Q: What does DFT (LDA) give for tetragonal TaSbO5 (I4mm)?
A: The calculated band gap is 1.96 eV.

Q: What does HSE06@PBE give for tetragonal ordered Zr0.5Hf0.5O2 (P-4m2)?
A: The calculated smallest direct gap is 6.450 eV.

Task: estimate the PBE+D3(BJ) result for romarchite (tin monoxide) (-2.25% biaxial strain in the (001) plane).
Answer: lowest optical phonon at the zone centre (negative if imaginary) 115.0 cm⁻¹

Q: What does PBEsol+D3 give for an ultrathin sheet of cadmium fluoride (CdF2) (remark: without LO-TO splitting)?
A: The highest zone-center phonon is 328 cm⁻¹.

Q: What does PBE+D3(BJ) give for hexagonal NbWS4 (P-6m2) (+3% biaxial strain in the (0001) plane)?
A: The strain normal to the (0001) plane is -0.656 %.

Task: estimate the DFT (LDA) result for tetragonal Fe2PtPd (I4/mmm).
Answer: density of states within about 0.2 eV of the Fermi level 0.661 states/eV per atom, mean Fermi velocity 4.384 10⁵ m/s, spin polarisation near the Fermi level -42.03 % and largest spin moment on one atom 2.760 μB

Q: What does DFT-PBE give for rhombohedral SrZrSb2 (R-3m)?
A: The density of states within about 0.2 eV of the Fermi level is 0.241 states/eV per atom and the mean Fermi velocity is 6.016 10⁵ m/s.

Q: What does rev-vdW-DF2 give for orthorhombic ordered Cd0.5Zn0.5S0.5Se0.5 (Amm2)?
A: The density of states within about 0.2 eV of the Fermi level is 0.219 states/eV per atom and the mean Fermi velocity is 3.977 10⁵ m/s.

Task: estimate the PET-OMat-S (machine-learned potential) result for orthorhombic ordered Zr0.5Ti0.5CrFe (Amm2) (-3% biaxial strain in the (010) plane, other dimensions held).
Answer: energy relative to the unstrained cell 29.32 meV/atom and mean in-plane stress, positive in tension -12.78 GPa

Q: What does DFT-PBEsol give for an ultrathin sheet of chromium germanium telluride (CrGeTe3) (on the lattice of CrSiTe3)?
A: The ionization energy is 4.73 eV.

Task: estimate the DFT-PBE result for monoclinic ordered Hf0.5Ti0.5PtS4 (C2/m) (on the lattice of HfTiSn2S8) (remark: doubtful).
Answer: hole mass (harmonic mean over directions) 0.551 m_e

Q: What does optB86b-vdW give for orthorhombic Zr3SnS8 (Imm2) (on the lattice of Mo3SnS8)?
A: The density of states within about 0.4 eV of the Fermi level is 0.298 states/eV per atom.

Q: What does SevenNet-l3i5 (machine-learned potential) give for orthorhombic ordered Hf0.75Ti0.25O2 (Cmmm) (remark: without LO-TO splitting)?
A: The highest zone-center phonon is 683 cm⁻¹.

Q: What does DFT-PBEsol give for a sheet of Ga2TeSe (+2% uniaxial strain along a shortest lattice vector)?
A: The lowest optical phonon at the zone centre (negative if imaginary) is 47.44 cm⁻¹.

Q: What does PET-MAD-S 1.6+D3(BJ) (machine-learned potential) give for tetragonal strontium hafnate (-1.6% biaxial strain in the (001) plane)?
A: The energy relative to the unstrained cell is 6.969 meV/atom and the mean in-plane stress, positive in tension is -5.250 GPa.

Q: What does DFT-PBEsol give for orthorhombic VNbO4 (Cmmm) (at 4 GPa)?
A: The density of states within about 0.2 eV of the Fermi level is 0.555 states/eV per atom, the spin polarisation near the Fermi level is 82.21 % and the largest spin moment on one atom is 1.456 μB.

Task: estimate the PBE+U result for monoclinic ZnCrMnO4 (C2/c).
Answer: formation energy -2.12 eV per atom

Task: estimate the PET-OMat-S (machine-learned potential) result for orthorhombic Hg2MgSeTe2 (Imm2) (remark: without LO-TO splitting).
Answer: highest zone-center phonon 250 cm⁻¹

Task: estimate the PET-OMAD-S (machine-learned potential) result for an ultrathin sheet of ordered Sn0.5Ge0.5Bi2Te4 (+1% uniaxial strain in its plane, at right angles to a shortest lattice vector).
Answer: energy relative to the unstrained cell 0.356 meV/atom and uniaxial stress, positive in tension 0.493 N/m

Task: estimate the DFT-PBEsol result for an ultrathin sheet of yttrium monofluoride (YF).
Answer: work function 3.03 eV

Task: estimate the DFT-PBE result for tetragonal LaRh2B2C (I4/mmm) (on the lattice of LaNi2B2C).
Answer: density of states within about 0.2 eV of the Fermi level 0.340 states/eV per atom, Drude plasma energy (mean over directions) 4.682 eV, Drude plasma energy (in the basal plane) 4.829 eV, Drude plasma energy (along c) 4.373 eV, resistivity times mean free path, ρλ (mean over directions) 12.85 10⁻¹⁶ Ω m² and resistivity times mean free path, ρλ (in the basal plane) 12.21 10⁻¹⁶ Ω m²

Q: What does revPBE give for alpha-PbO2-type zinc fluoride?
A: The volume is 12.4 Å³ per atom.
Experimentally, ZnF2 (P42/mnm) has a volume of 11.56 Å³/atom (293 K, diffraction).

Q: What does SevenNet-0 (machine-learned potential) give for hexagonal CoAg (P-6m2) (-3.6% uniaxial strain along [11-20])?
A: The volume is 14.4 Å³ per atom.

Q: What does DFT-PBEsol give for ScTaB2 (Pmn21) (-0.75% biaxial strain in the (010) plane)?
A: The volume is 11.7 Å³ per atom.

Task: estimate the DFT-PBE result for LaLuAl2O6 (I-42m) (at 1.5 GPa) (remark: without LO-TO splitting).
Answer: highest zone-center phonon 744 cm⁻¹

Task: estimate the DFT-PBEsol result for orthorhombic PdTiSi2 (Pmn2_1) (on the lattice of PdNiSi2).
Answer: density of states within about 0.2 eV of the Fermi level 0.399 states/eV per atom

Task: estimate the DFT-r2SCAN result for orthorhombic tantalum pentoxide (Ta2O5) (Cmmm).
Answer: calculated smallest direct gap 3.277 eV
Experiment gives Ta2O5 (Amm2) a band gap of 4.0 eV (powder, diffuse reflectance).

Task: estimate the DFT-PBEsol result for rhombohedral Li2Cr3SeO8 (R-3m) (on the lattice of Li2Cr3TeO8).
Answer: magnetic moment 0.57 μB per atom

Q: What does DFT-PBEsol give for Lu2ScAlO6 (P4/mmm)?
A: The electron effective mass is 0.46 electron masses.

Q: What does DFT-PBEsol give for Ca6ZrO8 (Fm-3m)?
A: The electron effective mass is 0.71 electron masses.

Task: estimate the PBE0@PBE result for Al2PAs (R3m).
Answer: calculated band gap 2.69 eV

Q: What does DFT-r2SCAN give for trigonal Hf3Mo3C2N4 (P3m1)?
A: The lattice constant a is 3.029 Å, the lattice constant c is 16.93 Å, the density is 11.15 g/cm³ and the mean distance to the nearest neighbour is 2.214 Å.